Simulation summary

## cyclohexasulfur (elemental sulfur), at 0.5 gigapascals
HSE06+D3 results
remark: without LO-TO splitting
top zone-centre optical mode: 498 1/cm
experiment: S (R-3) at ambient pressure: highest zone-centre phonon 471 cm⁻¹ (183 K, Raman)

## NbMo₂HfN₄ (space group Pmm2, orthorhombic)
PET-OMat-S (machine-learned potential) results
remark: without LO-TO splitting
top zone-centre optical mode: 640 1/cm

## V₂TaSiC₄ (space group P3m1, trigonal), at 4.5 gigapascals
PBEsol results
remark: without LO-TO splitting
top zone-centre optical mode: 737 1/cm

## NiPd5 (space group Cmmm)
PBEsol results
remark: without LO-TO splitting
top zone-centre optical mode: 234 1/cm

## Pd₂Mg₃Ca₂ (space group C2/m, monoclinic), +1% equibiaxial strain in (001)
r²SCAN results
remark: without LO-TO splitting
top zone-centre optical mode: 275 1/cm

## SnCu₂Br₆ (space group R-3, rhombohedral), at 4 gigapascals
r2SCAN+D3(BJ) results
remark: without LO-TO splitting
top zone-centre optical mode: 230 1/cm

## Ti2Co (space group I4/mmm), at 2 GPa
HISS results
remark: without LO-TO splitting
top zone-centre optical mode: 352 1/cm

## Ga₂ScLa (space group P4/mmm, tetragonal), uniaxial [001] strain of -1%
PET-MAD-S 1.6 (machine-learned potential) results
remark: without LO-TO splitting
top zone-centre optical mode: 187 1/cm

## Mo₅HfGe₂ (space group P-4m2, tetragonal)
HSE06 results
remark: without LO-TO splitting
top zone-centre optical mode: 317 1/cm

## Mg6TiO8 (space group Fm-3m), -1.5% uniaxial strain along [001]
HSE06 results
remark: without LO-TO splitting
top zone-centre optical mode: 688 1/cm

## CaZnGeSe4 (space group I-4)
r²SCAN results
remark: without LO-TO splitting
top zone-centre optical mode: 287 1/cm

## InBN₂ (space group P-4m2, tetragonal), at 3 gigapascals
PBEsol results
remark: without LO-TO splitting
top zone-centre optical mode: 892 1/cm